Calculated properties

According to r2SCAN-L, Ca4RhSn3 (Pmm2) (remark: doubtful: it includes the strain energy of another functional's geometry) has an energy of formation of -0.61 eV per atom.
According to DFT-HSE06, rhombohedral Cs2O (#166) has an energy of formation of -0.91 eV per atom. When Cs2O (hexagonal, R-3m) is measured, the formation enthalpy is -346 kJ/mol, or -1.195 eV/atom (298 K).
According to DFT-r2SCAN, rhombohedral HfSc3Ru6Ni2 (#160) has an energy of formation of -0.43 eV per atom.
According to DFT-r2SCAN, Zr2Ni3Si4 (P-3m1) has an energy of formation of -0.43 eV per atom.
According to DFT (LDA), TaC (F-43m) has an energy of formation of -0.08 eV per atom. In the lab, TaC (Fm-3m) shows a formation enthalpy of -146.5 kJ/mol, or -0.7592 eV/atom (298 K).
According to DFT-PBEsol, rhombohedral Hg4Zn3Se2Te5 (#160) has an energy of formation of -0.26 eV per atom.
According to DFT-HSE06, trigonal Y2Pt3PdGa2 (#156) (remark: doubtful: it includes the strain energy of another functional's geometry) has an energy of formation of -1.19 eV per atom.
At the DFT-r2SCAN level, tetragonal TaMoCo5Rh (#123) (remark: doubtful: a missing or small moment may come from starting with too little spin, or none) shows an energy of formation of -0.02 eV per atom.
According to r2SCAN+rVV10, Y2NiPdSi (Imm2) (remark: doubtful: it includes the strain energy of another functional's geometry) has an energy of formation of -0.80 eV per atom.
According to PET-OMAD-S (machine-learned potential), orthorhombic In4NAs3 (#25) has an energy of formation of -0.05 eV per atom.
According to DFT-PBEsol, orthorhombic CsCN (#59) has an energy of formation of -0.24 eV per atom. Experimentally, CsCN (Pm-3m) has a formation enthalpy of -121 kJ/mol (298.15 K).
At the DFT-HSE06 level, Na4UO5 (I4/m) shows an energy of formation of -2.43 eV per atom. Experiment gives Na4UO5 (I4/m) a formation enthalpy of -2456.6 kJ/mol (298.15 K, weighted average, selected value, solution calorimetry).
According to TM, orthorhombic Re5Ga (#65) (remark: doubtful: it includes the strain energy of another functional's geometry) has an energy of formation of 0.15 eV per atom.
According to mBEEF, trigonal Co2Cu7 (#162) (remark: doubtful: it includes the strain energy of another functional's geometry) has an energy of formation of 0.06 eV per atom.
At the rVV10 level, monoclinic C18H10Cl2N2O4 (#14) shows an energy of formation of -0.26 eV per atom.
According to DFT-r2SCAN, alpha-UO3 (#164) has an energy of formation of -3.17 eV per atom. Experimentally, UO3 (orthorhombic) has a formation enthalpy of -1263.6 kJ/mol, or -3.2741 eV/atom.
According to DFT-r2SCAN, trigonal Mg2HgCdTe4 (#156) has an energy of formation of -0.71 eV per atom.
According to mBEEF, rhombohedral SnGeS2 (#166) has an energy of formation of -0.19 eV per atom.
According to PET-MAD-S 1.6 (machine-learned potential), trigonal Mg2BeCd3Se6 (#156) has an energy of formation of -0.97 eV per atom.
At the DFT-HSE06 level, TiNiSi3 (Cmmm) shows an energy of formation of -0.44 eV per atom.
According to DFT-r2SCAN, Sc3Ni2Hg (P4/mmm) has an energy of formation of -0.49 eV per atom.
According to MACE-MPA-0 (machine-learned potential), monoclinic Nb4CoNi3Si4 (#6) has an energy of formation of -0.73 eV per atom.
According to DFT (LDA), cubic Ni2AgPb (#225) (remark: doubtful: it includes the strain energy of another functional's geometry) has an energy of formation of 0.16 eV per atom.
According to MS-PBEl, U3Si (I4/mmm) (started as Fmmm) has an energy of formation of -0.16 eV per atom. When U3Si (I4/mcm) is measured, the formation enthalpy is -100 kJ/mol (fluorine bomb calorimetry).
At the r2SCAN+SOC level, hexagonal Ti4InSiC2 (#187) shows an energy of formation of -0.86 eV per atom.
At the RPA@r2SCAN level, orthorhombic CrFe (#51) (remark: doubtful: it includes the strain energy of another functional's geometry) shows an energy of formation of 0.22 eV per atom.
According to DFT-PBEsol, rhombohedral HgCoS2 (#166) has an energy of formation of -0.34 eV per atom.
According to DFT-PBEsol, monoclinic LuAgSSe (#12) has an energy of formation of -1.23 eV per atom.
At the SCAN level, tetragonal K2NaHfOF5 (#107) (remark: doubtful: it includes the strain energy of another functional's geometry) shows an energy of formation of -3.42 eV per atom.
At the WC level, tetragonal ZrPd5Ag2 (#139) (remark: doubtful: it includes the strain energy of another functional's geometry) shows an energy of formation of -0.46 eV per atom.
At the DFT-r2SCAN level, rhombohedral SrPdCuZn (#160) shows an energy of formation of -0.41 eV per atom.
According to DFT-r2SCAN, Rh3Co4Ru (Cm) (remark: doubtful) has an energy of formation of 0.07 eV per atom.